Simulation summary

We ran HSE06 on CuS7Sc3Si in #148 and found that its calculated direct gap Eg^dir is 2.32 eV. We ran r²SCAN on ORa in #225 and found that its bulk modulus K is 67 GPa. We ran r²SCAN on GeMnZr in #62 and found that its total magnetic moment per atom is 0.00 Bohr magnetons per atom. We ran band alignment in G0W0 (on r2SCAN's bands) on the (100) NaPrTe2 surface in #227 (remark: 4f levels left out) and found that its G0W0 ionization potential is 5.84 eV and its EA (G0W0, most stable surface) is 3.58 eV. We ran HSE06 on alpha-AgGaO2 in R-3m and found that its calculated energy gap is 2.05 eV. As measured, AgGaO2 (R-3m) has an optical gap of 2.38 eV (optical onset). When FeMnSi in #62 is calculated with r²SCAN, the ρ_calc is 6.28 g/cc, the E_hull (compound itself excluded from the hull) is -24 meV atom⁻¹, the E_coh is 4.54 eV atom⁻¹ and the electronic density of states at the Fermi level N(EF) is 0.29 per eV per atom. We ran r2SCAN+U on Mg15O18V2 in #12 and found that its cell volume per atom is 9.5 Å3/atom. When NaGdTi16Ge14O48 in P1 is calculated with r2SCAN+U+rVV10 (remark: the magnetic order is undecided), the maximum local moment m_max is 6.85 μB, the μ0M is 0.08 T and the energy by which FM order is favored over the best competing order is 0.0 meV per magnetic atom. We ran r²SCAN on half-Heusler AsHfRh in #216 and found that its G-modulus is 61 GPa and its elastic modulus is 164 GPa. When Si4O7Te in Cm is calculated with r2SCAN+rVV10, the ρ_calc is 2.81 g/cc, the E_hull (compound itself excluded from the hull) is 60 meV atom⁻¹ and the E_coh is 6.10 eV atom⁻¹. We ran DD-RSH-CAM with spin-orbit coupling on CaLi2Mg10N12Sr3Y2 in #156 and found that its calculated energy gap is 2.23 eV. We ran r2SCAN+rVV10 on NaSbSe3Sr in #1 and found that its ρ_calc is 4.58 g/cc, its E_hull (compound itself excluded from the hull) is 23 meV atom⁻¹ and its E_coh is 3.60 eV atom⁻¹. When C2CaO6Zn in #118 is calculated with PBE0, the calculated direct gap Eg^dir is 6.49 eV and the ρ_calc is 3.06 g/cc. When C2CaO6Zn (minrecordite, R-3) is measured, the density is 3.45 g/cm³. We ran r²SCAN on the (001) Mg2Zn2Zr3 surface in #139 and found that its surface energy per unit area is 0.75 J/m^2. We ran r²SCAN on the (103) Fe2NdSi2 surface in #139 and found that its workfunction is 3.72 eV. When O6RbTaTe in #74 is calculated with HSE06, the calculated direct gap Eg^dir is 4.56 eV. When the (001) MoO3 surface in #122 is calculated with r²SCAN, the surface energy per unit area is 0.42 J/m^2. When AuC2Ta3 in #164 is calculated with PBEsol, the ρ_calc is 15.81 g/cc, the E_hull (compound itself excluded from the hull) is 11 meV atom⁻¹ and the electronic density of states at the Fermi level N(EF) is 0.30 per eV per atom. When Be on Al's site in In2Al2TeS5 in P31 is calculated with the study of a defect (r2SCAN, against HSE06's band edges, with one trapped carrier's self-interaction removed), the defect formation energy at mid-gap under the most favorable growth conditions is 0.70 eV. When Gd2O3 in #64 is calculated with r²SCAN, the cell volume per atom is 14.3 Å3/atom. Measurements on Gd2O3 (Ia-3) find a volume of 15.80 Å³/atom (293 K, diffraction). We ran r²SCAN on the (0001) Hf3In2N2 surface in #166 and found that its Ead (intact H2O, r2SCAN) is -0.27 eV. We ran PBEsol on GeNiY in #62 and found that its calculated energy gap is 0.00 eV. We ran an optimally tuned hybrid (PBE-based, with a spin-orbit correction) on AgGe2InO6 in #15 and found that its calculated difference between the minimum direct gap and the fundamental gap with the optimally tuned hybrid functional is 0.03 eV. When Ba3BeO4 in R-3c is calculated with r²SCAN, the static εr is 20.1. When Li5Ta6Se12 in Cm is calculated with r²SCAN, the cell volume per atom is 19.6 Å3/atom. When InSc4Zr4 in #139 is calculated with r²SCAN, the calculated energy gap is 0.00 eV. We ran r²SCAN on Cr2O2(TeO3) in P-1 and found that its total magnetic moment per atom is 0.00 Bohr magnetons per atom. We ran r2SCAN+U on CoI2O6 in #143 (remark: the magnetic order is undecided) and found that its total magnetic moment per atom is 0.00 Bohr magnetons per atom. When alpha-quartz GeO2 in P3121 is calculated with HSE06, the calculated direct gap Eg^dir is 5.58 eV, the ρ_calc is 4.11 g/cc and the E_hull (compound itself excluded from the hull) is 11 meV atom⁻¹. Experiment gives it a band gap of 6.6 eV (hexagonal, quartz type) and a density of 4.228 g/cm³ (α-quartz type, 298 K). When NaSbSr in #189 is calculated with r2SCAN+rVV10, the bulk modulus K is 33 GPa. We ran r2SCAN+rVV10 on MgSeSiSr4Te2 in #194 and found that its E_hull (compound itself excluded from the hull) is 42 meV atom⁻¹. When BeCo5Ga4 in #123 is calculated with r²SCAN, the G-modulus is 103 GPa and the elastic modulus is 257 GPa.